Formula  Symmetry  Case  Method  Remark  Result  experimental value
Sn2ZrTiO6  P4mm  -  r²SCAN  -  density ρ 5.710 g/cm³; average nearest-neighbor distance 1.998 Å; unit cell dimension a 5.566 Å; lattice parameter c 4.435 Å; minimum distance from Sn to any other atom 2.385 Å  -
paraelectric LiNbO$_3$  R-3c  -  HSE06  -  theoretical band gap E$_g$ 3.79 eV  LiNbO3 (R3c): optical gap 3.8 eV (single crystal, onset of fundamental absorption, approximate)
orthorhombic O$_6$TiZr$_2$  Immm  at 6 GPa  PBE  -  maximum first-shell bond length around zirconium 2.201 Å; dilatation ΔV/V -2.379 %  -
orthorhombic NbO$_6$Zr$_2$  Immm  at 4 GPa  PBEsol  -  unit cell dimension a 3.546 Å; unit-cell parameter b 4.983 Å; lattice parameter c 10.64 Å; density ρ 6.564 g/cm³; average nearest-neighbor distance 2.150 Å; average nearest-neighbor distance at the 8-coordinate Nb site 2.144 Å  -
trigonal Al$_2$CHf$_4$N  P-3m1  (0001) in-plane biaxial strain of -0.8%  PET-OMat-S (machine-learned potential)  -  strain-induced change in total energy 1.765 meV per atom; average in-plane stress (tensile positive) -2.223 GPa  -
orthorhombic Ba$_3$O$_9$Ti$_2$Zr  Amm2  (001) in-plane biaxial strain of +1%  PET-OMAD-S (machine-learned potential)  -  mean atomic volume 13.4 Å³ per atom  -
ZnPbS2  Pmmn  -  HSE06@PBE  -  theoretical band gap E$_g$ 0.98 eV  -
tetragonal AgCoO$_2$  P4/mmm  at 8 GPa  PBE  not the ground state  magnetic moment 0.75 Bohr magnetons per atom  -
orthorhombic MoW  Ama2  [010] axis strained uniaxially by -1.2%  PBE  doubtful  mean density of states in a window of roughly ±0.2 eV centred on E$_F$ 0.431 states/eV per atom  -
zinc-blende OZn  -  -  CHGNet 0.3.0 (machine-learned potential)  -  mean atomic volume 12.4 Å³ per atom  OZn (P63mc): volume 11.90 Å³/atom (293 K, diffraction)
trigonal Ge$_7$Pb  P3m1  [1-100] axis strained uniaxially by +3.6%  GFN1-xTB (tight binding)  -  mean atomic volume 26.5 Å³ per atom  -
monoclinic Al$_3$AsPSb  Cm  -  MS2  -  mean atomic volume 24.0 Å³ per atom  -
L10 AgAu  -  [100] axis strained uniaxially by -1.5%  MACE-MPA-0 (machine-learned potential)  -  lowest zone-center optical phonon frequency (negative if imaginary) 84.18 cm⁻¹  -
HfZrSiGe  Pmm2  -  PBE  -  density ρ 8.257 g/cm³; average nearest-neighbor distance 2.735 Å; unit cell dimension a 3.944 Å; unit-cell parameter b 7.582 Å; lattice parameter c 4.982 Å; average nearest-neighbor distance at the 12-coordinate Zr site 3.023 Å  -
aluminium chloride (AlCl3)  No. 148  -  rVV10  -  mean atomic volume 22.4 Å³ per atom  AlCl3 (C2/m): volume 22.09 Å³/atom (diffraction)
4H-SiC  P63mc  +1% uniaxial strain along [0001]  PBE  -  lowest zone-center optical phonon frequency (negative if imaginary) 190.3 cm⁻¹; mean high-frequency relative permittivity 7.153; long-wavelength index of refraction (isotropic average) 2.675; birefringence Δn (n$_e$ − n$_o$) 0.071  SiC (4-layer polytype, P63mc): size of the birefringence 0.0543 (doped, at 584 nm, interference fringes in a prism); unstrained SiC (4H, P63mc): electronic permittivity 6.56 (in the basal plane), refractive index 2.6 (300 K, approximate, below the gap and above infrared absorption bands)
rhombohedral GeMg$_2$O$_6$Sn  R3  -  rigid-ion Morse (force field)  -  bulk modulus B$_0$ 165 GPa  -
orthorhombic F$_2$MnMoO$_3$  Cmcm  -  PBE+U  -  unit cell dimension a 3.663 Å; unit-cell parameter b 10.54 Å; lattice parameter c 10.03 Å  -
monoclinic Ag$_2$F$_{13}$Na$_3$V$_2$  C2/m  -  r²SCAN  -  theoretical E$_{CBM}$ − E$_{VBM}$ over the mesh k-points only (may exceed the true E$_g$, taken as 0 if below 0.1 eV) 0.23 eV  -
cubic perovskite BaO$_3$Ru  -  at 4 GPa  PBE  doubtful  lowest zone-center optical phonon frequency (negative if imaginary) 144.8 cm⁻¹  -
trigonal GaInN$_2$  P3m1  -  PET-OMAD-S (machine-learned potential)  -  lowest zone-center optical phonon frequency (negative if imaginary) 64.53 cm⁻¹  -
Ba2CuTeO6  I4/m  on the lattice of Sr2CuTeO6  SevenNet-0 (machine-learned potential)  -  G$_{VRH}$ 50.16 GPa; VRH Young's modulus 134.5 GPa; elastic modulus C$_{11}$ 293.1 GPa; elastic modulus C$_{12}$ 118.7 GPa; elastic modulus C$_{13}$ 125.2 GPa; elastic modulus C$_{33}$ 120.4 GPa  -
tetragonal BaO$_6$SrZr$_2$  P4/mmm  -  PBEsol  -  theoretical band gap E$_g$ 3.23 eV  -
wurtzite GaN  P63mc  -  PBE  -  bulk modulus B$_0$ 170 GPa  bulk modulus 210 GPa (isotropic average of measured elastic constants)
tetragonal InN$_5$Sc$_2$Y$_2$  I4mm  -  PBEsol  -  mean atomic volume 12.8 Å³ per atom  -
rhombohedral As$_3$Ga$_5$P$_2$  R3m  -  rev-vdW-DF2  -  mean atomic volume 22.5 Å³ per atom  -
rhombohedral Bi$_2$O$_2$S  R-3m  -  PBE+D3(BJ)  -  E$_{form}$ -0.88 eV per atom  -
TaPd3  Pm-3m  on the lattice of TaRh3  PBEsol  -  theoretical band gap E$_g$ 0.00 eV  -
perovskite BaO$_3$Sn  -  starting from the Amm2 structure  MACE-MPA-0 (machine-learned potential)  -  mean atomic volume 14.7 Å³ per atom  volume 13.87 Å³/atom (diffraction)
orthorhombic BaO$_3$Pb  -  (001) in-plane biaxial strain of +1.6%  PBE  -  average in-plane stress (tensile positive) 2.588 GPa  -
hexagonal Pb$_2$V  P6$_2$22  -  PBEsol  -  density ρ 11.68 g/cm³; average nearest-neighbor distance 2.960 Å; unit cell dimension a 5.509 Å; lattice parameter c 7.550 Å; average nearest-neighbor distance at the 10-coordinate Pb site 3.103 Å  -
L12 FePt3  Pm-3m  -  PBEsol  not the ground state  density ρ 18.58 g/cm³; average nearest-neighbor distance 2.726 Å; unit cell dimension a 3.855 Å; average nearest-neighbor distance at the 12-coordinate Fe site 2.726 Å  density 18.41 g/cm³ (isoferroplatinum, calculated from X-ray cell), a = 3.866 Å (X-ray powder diffraction)